We ran PET-OMat-S (machine-learned potential) on MnFe₄Al₃ (P4/mmm, No. 123) (-1% uniaxial strain along [001]) and found that its volume per atom is 12 Å³ per atom.
We ran DFT-LDA on aluminum(II) oxide (AlO) (P4₁2₁2, No. 92) (on the lattice of GaO) and found that its calculated min. direct gap is 3.124 eV.
When CdZnCr₃O₈ (P6₃mc, No. 186) is calculated with r²SCAN, the maximum spin magnetic moment on a single atom is 2.260 Bohr magnetons.
When Mn₃Cu (Pmmn, No. 59) (on the lattice of Ni3Cu) is calculated with r²SCAN (remark: doubtful), the density of states within about 0.4 eV of the Fermi energy is 0.738 states/eV per atom, the spin polarisation in the vicinity of the Fermi level is -31.03 % and the maximum spin magnetic moment on a single atom is 2.900 Bohr magnetons.
When Ga₃B₃As₄Sb₂ (P3m1, No. 156) (-2.4% biaxial strain in the (0001) plane) is calculated with r²SCAN (remark: doubtful), the c-axis lattice parameter is 19.18 Å, the longest Sb bond length in the first coordination shell is 2.511 Å and the (0001) out-of-plane strain is 1.252 %.
We ran revTPSS on B3 hafnium mononitride and found that its density of states within about 0.2 eV of the Fermi energy is 0.319 states/eV per atom and its energy relative to the P63/mmc phase is 381.5 meV/atom.
We ran PBEsol+DMFT on SrCuMnGe₂ (I-4m2, No. 119) and found that its maximum dynamically screened moment of a d shell in the paramagnetic state is 3.148 Bohr magnetons and its max. instantaneous d moment is 3.373 Bohr magnetons.
When Pb₆SSeTe₄ (Cm, No. 8) (-3% biaxial strain in the (100) plane, other dimensions held) is calculated with HSE, the calculated band gap is 0.7 eV.
When Ru₃Ni₃Ge₂Si₂ (Cm, No. 8) (+1% biaxial strain in the (010) plane, other dimensions held) is calculated with HSE, the density of states within about 0.2 eV of the Fermi energy is 0.340 states/eV per atom, the elastic strain energy is 3.170 meV/atom and the average in-plane stress (σ_xx + σ_yy)/2 (tensile > 0) is 3.685 GPa.
When Zn₂Al₂N₂SO (Pm, No. 6) is calculated with GGA-PBEsol (remark: without LO-TO splitting), the highest-frequency Γ mode without LO–TO splitting is 744 1/cm.
When BaAl₂ZrO₆ (R32, No. 155) (at 6 GPa) is calculated with r²SCAN, the harmonic average of the effective mass of holes over crystal directions is 1.018 m0.
When MnTiCu (P4/nmm) is calculated with r²SCAN, the volume per atom is 13 Å³ per atom.
When Pb2Cd2ZnSe5 (Cm) is calculated with GGA-PBEsol, the formation energy from the elements is -0.5 eV per atom.
We ran r2SCANh on Ga₆P₃AsSb₂ (P3m1, No. 156) and found that its calculated min. direct gap is 0.403 eV.
When tetramanganese nitride (Mn₄N) (Pm-3m, No. 221) (+1.5% biaxial strain in the (110) plane) is calculated with r²SCAN (remark: doubtful), the volume per atom is 13 Å³ per atom. Experimentally, unstrained Mn4N (Pm-3m) has a volume of 11.57 Å³/atom (diffraction).
We ran PBEsol+DMFT on molybdenum diarsenide (MoAs₂) (Cmc2₁, No. 36) (+1% biaxial strain in the (001) plane) and found that its maximum dynamically screened moment of a d shell in the paramagnetic state is 0.086 Bohr magnetons, its max. instantaneous d moment is 1.738 Bohr magnetons and its quasi-particle mass in units of the bare band mass is 1.115.
We ran MACE-MPA-0 (machine-learned potential) on SrAlBr6 (Fm-3m) and found that its formation energy from the elements is -1.3 eV per atom.
When beta-magnesium diphosphate (C2/m, No. 12) is calculated with mBJ (remark: doubtful), the harmonic average of the effective mass of holes over crystal directions is 2.872 m0.
When C₁₂H₁₂Br₂Cl₂CuN₂ (P-1, No. 2) (-1.5% biaxial strain in the (001) plane) is calculated with rVV10, the maximum spin magnetic moment on a single atom is 0.477 Bohr magnetons.
When Pd₂AuSn (P4/mmm, No. 123) is calculated with HSEsol (remark: doubtful: it relaxed to a cell whose proportions differ from the given one's by over 8%), the θ_D from the mean sound velocity is 205.6 K.
We ran TASK on Cu₃AgTiTe₄ (I222, No. 23) (-0.8% biaxial strain in the (001) plane) and found that its calculated min. direct gap is 1.443 eV.
We ran vdW-DF-cx on C₁₄H₁₄N₄O₆ (P-1, No. 2) (+1.5% uniaxial strain along [100]) and found that its calculated min. direct gap is 1.849 eV.
We ran WC on NiWSe₄ (P2/c, No. 13) and found that its density of states within about 0.4 eV of the Fermi energy is 0.660 states/eV per atom.
We ran vdW-DF on Ti₆C₃N₂ (C2/m, No. 12) (-3% biaxial strain in the (010) plane) and found that its density of states within about 0.4 eV of the Fermi energy is 0.351 states/eV per atom.